Simulation summary

Crystal & Space group & Case & Functional & Remark & Result & experiment \\
\hline
triclinic Na$_{6}$CrNi$_{5}$O$_{12}$ & P$\bar{1}$ & - & PBE+U & - & total magnetic moment per atom 0.3 μB per atom & - \\
NaLuO2 & I41/amd & - & PBEsol+SOC & - & calculated band gap 3.7 eV & - \\
chalcopyrite cadmium tin phosphide & - & [110]–[001] shear strain: +1.8% & GGA-PBEsol & - & harmonic average of the effective mass of holes over crystal directions 0.087 m_0; strain energy per atom 1.046 meV/atom; shearing stress (τ) 0.747 GPa & - \\
tetragonal MgAg$_{5}$P & P4/mmm & - & r²SCAN & - & volume per atom 18 A^3/atom & - \\
C2H6Cl5TaTe & Cmc21 & at 3 GPa & r2SCAN+D3(BJ) & without LO-TO splitting & highest phonon wavenumber at q = 0 (without LO–TO splitting) 3208 cm^-1 & - \\
orthorhombic Mg$_{2}$ZnAl & Amm2 & - & SOGGA & - & longitudinal sound velocity v$_{l}$ (polycrystalline) 5.381 km/s; S-wave velocity of the polycrystalline material 2.895 km/s; Debye temperature Θ$_{D}$ from the average sound velocity 364.4 K & - \\
hcp aluminum & P6$_{3}$/mmc & +1.6% [0001] uniaxial strain & r2SCAN+D3(BJ) & doubtful: the k-mesh, or the interpolation on it, may be too coarse & volume per atom 16 A^3/atom & unstrained Al (Fm-3m): volume = 16.41 Å³/atom (diffraction) \\
rhombohedral Zr$_{3}$Ge$_{2}$SiN$_{8}$ & R3m & - & SevenNet-0 (machine-learned potential) & - & E$_{f}$ -0.8 eV atom⁻¹ & - \\
orthorhombic MoOs$_{3}$ & Pmmn & - & r2SCAN+SOC & - & N(E) within ~0.2 eV of E$_{F}$ 0.760 states/eV per atom & - \\
monoclinic SbGa$_{3}$Se$_{6}$ & P2$_{1}$/m & - & r2SCAN+rVV10 & - & calculated smallest direct gap 1.089 eV & - \\
tetragonal HfIrGa$_{5}$ & P4/mmm & - & r²SCAN & - & volume per atom 17 A^3/atom & - \\
orthorhombic PdGa & Pnma & - & LDA & - & N(E) within ~0.4 eV of E$_{F}$ 0.348 states/eV per atom & - \\
hexagonal SrNiO3 & P63/mmc & +1.5% uniaxial strain along [1-100] & GGA-PBEsol & - & strain energy per atom 1.269 meV/atom; uniaxial stress σ (positive in tension) 2.294 GPa & - \\
FeCo3Pt3 & Cm & - & HSE & - & calculated band gap 0.0 eV & - \\
hexagonal Ni$_{7}$Sn & P$\bar{6}$m2 & ε$_{biax}$ = -3.6% in the (0001) plane & SevenNet-0 (machine-learned potential) & - & volume per atom 11 A^3/atom & - \\
orthorhombic W$_{2}$Ru$_{5}$Cu & Amm2 & - & r²SCAN & - & D$_{calc}$ 14.07 g/cc; nearest-neighbor distance averaged over all atoms 2.655 Å; cell parameter a 4.321 Å; length of lattice vector b 5.469 Å; unit-cell edge length c 9.353 Å; average of the 12 shortest interatomic distances from the Cu site 2.685 Å & - \\